DFT results

compound, space group, method, volume [Å³/atom], lab value
Cs6PdBi2, R-3m, r2SCAN+rVV10, 46.2, -
Ni3Pd4Cu, C2/m, DFT-r2SCAN, 13.1, -
Sc2AlN, C2/c, DFT-r2SCAN, 16.1, -
Ac2Mg6Si3, P-62m, DFT-r2SCAN, 24.2, -
K3(BF4)F2, Cmc21, DFT-r2SCAN, 16.6, -
Mn2FeRh3, P4/mmm, DFT-r2SCAN, 13.8, -
Sc3Co2, P-3m1, DFT-r2SCAN, 17.9, -
CaPdAuSi2, I-4m2, DFT-r2SCAN, 18.1, -
Sr2UAmO6, P21/c, r2SCAN+U, 15.9, -
Sc12Co6Pt, Im-3, DFT-r2SCAN, 18.5, -
Cs3AuSn4, Pmmn, DFT-r2SCAN, 43.9, -
YPd4Au7, P-1, DFT-r2SCAN, 17.2, -
NaTi3Bi5, P6/mmm, r2SCAN+rVV10, 28.4, -
Na4InIr3S8, R-3m, DFT-r2SCAN, 18.6, -
C7H9Cl3GaN, P-1, r2SCAN+rVV10, 12.4, "volume 13.16 Å³/atom (143 K, diffraction)"
RbK2GdF6, C2/m, DFT-r2SCAN, 20.5, -
Tl3NpBr2F6, P-3m1, DFT-r2SCAN, 23.5, -
Cs2RaNb2O7, C2/m, DFT-r2SCAN, 17.0, -
Zr2Ni3Sn2, R3m, DFT-r2SCAN, 17.0, -
ScZr4Ru5, P4/mmm, DFT-r2SCAN, 17.1, -
CeGdAs, I4/mmm, DFT-r2SCAN, 24.6, -
ZnAl7, Fm-3m, DFT-r2SCAN, 15.8, -
K2Ce2PuSe6, C2/m, r2SCAN+rVV10, 32.7, -
CsNdS2, P63/mmc, r2SCAN+rVV10, 30.8, -